Simulation summary

compound & space group & system & lab value & method & remark & result \\
\hline
In₄CdCo & I4/mcm & - & - & DFT-PBE & - & highest spin magnetic moment among all atomic sites 0.000 Bohr magnetons \\
FeVP₂S₆ & C2 & +2% biaxial strain in the (001) plane, other dimensions held & - & r²SCAN+rVV10 & - & highest spin magnetic moment among all atomic sites 3.328 Bohr magnetons \\
V₃TiLi₄O₁₀ & P-4m2 & - & - & DFT-r2SCAN & - & highest spin magnetic moment among all atomic sites 1.030 Bohr magnetons \\
Mn₂Sr₂BaO₅ & Immm & - & - & DFT-r2SCAN & - & highest spin magnetic moment among all atomic sites 3.770 Bohr magnetons \\
WHfEuNaO₆ & F-43m & - & - & DFT-PBEsol & - & highest spin magnetic moment among all atomic sites 6.725 Bohr magnetons \\
ZnMnCdSe₃ & Imm2 & - & - & AM05 & not the ground state & highest spin magnetic moment among all atomic sites 4.141 Bohr magnetons \\
Mn₃RhO₆ & P2₁/c & - & - & PBE+U & - & highest spin magnetic moment among all atomic sites 4.220 Bohr magnetons \\
NbVLaO₆ & C2 & - & - & PBE+U & - & highest spin magnetic moment among all atomic sites 1.010 Bohr magnetons \\
CrCuS₂ & R3m & - & ordered moment 2.37 μB (for Cr, by neutron diffraction) & DFT-HSE06 & - & highest spin magnetic moment among all atomic sites 3.056 Bohr magnetons \\
Fe₄O₅ & Cmcm & - & - & DFT-PBE & not the ground state & highest spin magnetic moment among all atomic sites 3.600 Bohr magnetons \\
Pb₃Al₂Mn & R-3c & - & - & DFT-PBE & - & highest spin magnetic moment among all atomic sites 4.030 Bohr magnetons \\
BaVO3 & Pm-3m & - & - & DFT-HSE06 & - & highest spin magnetic moment among all atomic sites 1.153 Bohr magnetons \\
CuAgEu₂As₂ & P-6m2 & - & - & DFT-PBEsol & - & highest spin magnetic moment among all atomic sites 6.566 Bohr magnetons \\
SrNi2Al2O6 & I4/mcm & - & - & PBE+U & - & highest spin magnetic moment among all atomic sites 1.760 Bohr magnetons \\
Hf₂FeCuO₆ & R3 & - & - & PBE+U & - & highest spin magnetic moment among all atomic sites 4.270 Bohr magnetons \\
Gd₂O₃ & P-3m1 & on the lattice of La2O3 & - & DFT-r2SCAN & - & highest spin magnetic moment among all atomic sites 6.761 Bohr magnetons \\
RuLaBa₂O₆ & P-1 & -1% uniaxial strain along [100] & unstrained RuLaBa2O6 (P-1): ordered moment 1.96 μB (powder, for Ru, neutron diffraction) & DFT-PBEsol & - & highest spin magnetic moment among all atomic sites 1.946 Bohr magnetons; E(ε) − E(0) 0.506 meV/atom; uniaxial tensile stress (negative in compression) -1.005 GPa \\
Mn₃Ca₂Sr₂F₁₄ & P-62m & - & - & PBE+U & - & highest spin magnetic moment among all atomic sites 4.670 Bohr magnetons \\
FeB₂SnO₆ & P-1 & - & - & PBE+U & - & highest spin magnetic moment among all atomic sites 3.770 Bohr magnetons \\
CrBi₂MgO₆ & R3 & - & - & PBE+U & - & highest spin magnetic moment among all atomic sites 2.770 Bohr magnetons \\
Li2MnF6 & P-3m1 & - & - & DFT-PBE & - & highest spin magnetic moment among all atomic sites 2.858 Bohr magnetons \\
SnRuSr₂O₆ & I4/m & at 2.5 GPa & - & HSEsol & - & highest spin magnetic moment among all atomic sites 1.185 Bohr magnetons \\
FeKAs₃O₉ & R3 & - & - & DFT-r2SCAN & - & highest spin magnetic moment among all atomic sites 3.710 Bohr magnetons \\
NiMnCaO₄ & Pmmn & - & - & DFT-r2SCAN & - & highest spin magnetic moment among all atomic sites 2.880 Bohr magnetons \\